DFT results

tetragonal ordered Sc0.5In0.5N (P4/nmm, tetragonal), m/n superlattice, m = 2, n = 2
functional: GGA-PBEsol
cell volume per atom: 12 Å³ per atom

zinc-blende GaP (F-43m)
functional: GGA-PBE
cell volume per atom: 21 Å³ per atom
experimental value: volume = 20.24 Å³/atom (diffraction)

trigonal GaBNP (P3m1, trigonal), +3% (0001) biaxial strain
functional: CHGNet 0.3.0 (machine-learned potential)
cell volume per atom: 13 Å³ per atom

δ-Al3Ni2
functional: vdW-DF2
cell volume per atom: 15 Å³ per atom

rock-salt TiN (Fm-3m), +1.6% uniaxial strain along [111]
functional: MEAM (force field)
cell volume per atom: 10 Å³ per atom
experimental value: unstrained TiN (Fm-3m): volume = 9.49 Å³/atom (diffraction)

half-Heusler NbFeBi
functional: rSCAN
cell volume per atom: 18 Å³ per atom

CaPd2P2 (I4/mmm)
functional: r²SCAN
cell volume per atom: 17 Å³ per atom

trigonal CaAlSiH (P3m1, trigonal)
functional: r²SCAN
cell volume per atom: 17 Å³ per atom

cubic Ba (Im-3m, cubic)
functional: GGA-PBEsol
cell volume per atom: 58 Å³ per atom
experimental value: volume = 62.50 Å³/atom (5 K, diffraction)

zinc-blende InP (F-43m), at 4 GPa
functional: rSCAN
cell volume per atom: 24 Å³ per atom
experimental value: InP (F-43m) at ambient pressure: volume = 25.03 Å³/atom (diffraction)

smithsonite (ZnCO3) (R-3c, rhombohedral), under an applied pressure of 10 GPa
functional: GGA-PBE
cell volume per atom: 9 Å³ per atom
experimental value: ZnCO3 (R-3c) at ambient pressure: volume = 9.39 Å³/atom (diffraction)

tetragonal Ba2SO (P4/mmm, tetragonal)
functional: PET-OMAD-S (machine-learned potential)
cell volume per atom: 27 Å³ per atom

half-Heusler LuNiSb
functional: PET-OMAD-S (machine-learned potential)
cell volume per atom: 20 Å³ per atom
experimental value: volume = 20.04 Å³/atom (diffraction)

orthorhombic Ga3PSb2 (Imm2, orthorhombic)
functional: LDA
cell volume per atom: 25 Å³ per atom

chalcopyrite ZnSnP2
functional: GGA-PBE
cell volume per atom: 23 Å³ per atom

rhombohedral InBPSb (R3m, rhombohedral), -1.5% (0001) biaxial strain
functional: GGA-PBEsol
cell volume per atom: 21 Å³ per atom

GaAlAs2 (R-3m)
functional: GGA-PBEsol
cell volume per atom: 19 Å³ per atom

YPS4 (I-4)
functional: PET-OMat-S+D3(BJ) (machine-learned potential)
cell volume per atom: 22 Å³ per atom
experimental value: YPS4 (I41/acd): volume = 22.47 Å³/atom (diffraction)

wurtzite CdTe
functional: Stillinger-Weber (force field)
cell volume per atom: 34 Å³ per atom
experimental value: CdTe (F-43m): volume = 34.01 Å³/atom (diffraction)

cubic Nb3Sb (Pm-3n, cubic)
functional: PET-OMat-S (machine-learned potential)
cell volume per atom: 19 Å³ per atom
experimental value: volume = 18.24 Å³/atom (diffraction)

Au (Fm-3m), at 3 GPa
functional: GGA-PBEsol
cell volume per atom: 17 Å³ per atom
experimental value: Au (Fm-3m) at ambient pressure: volume = 16.96 Å³/atom (diffraction)

ZnO (F-43m)
functional: GGA-PBE
cell volume per atom: 12 Å³ per atom
experimental value: ZnO (P63mc): volume = 11.90 Å³/atom (293 K, diffraction)

cubic K4HF3 (Pm-3m, cubic)
functional: PET-OMAD-S (machine-learned potential)
cell volume per atom: 19 Å³ per atom

tetragonal AlBP2 (P-4m2, tetragonal), under an applied pressure of 20 GPa
functional: GGA-PBEsol
cell volume per atom: 14 Å³ per atom